According to LDA, orthorhombic Mg10Si3O14(OH)4 [Pnn2, orthorhombic] has a bulk modulus of 158 GPa. When Mg10Si3O14(OH)4 (superhydrous phase B, Pnnm) is measured, the bulk modulus is 142.6 GPa (300 K, pressure derivative 5.8, quartz pressure standard, diamond anvil cell compression).
According to r²SCANh, orthorhombic caesium thiocyanate [Pnma, orthorhombic] has a bulk modulus of 13 GPa. In experiments on CsSCN (Pnma), the bulk modulus is 13.2 GPa (adiabatic).
According to PET-OMat, Reuss's bound at 300 K, on a structure that the potential relaxed and DFT didn't, monoclinic tetraboron carbide [Cm, monoclinic] has a bulk modulus of 220 GPa. Measurements on B4C (R-3m) find a bulk modulus of 247 GPa.
According to r²SCAN+rVV10, Reuss's bound, as under hydrostatic pressure, orthorhombic PbFeO(BO3) [Pnma, orthorhombic] has a bulk modulus of 60 GPa.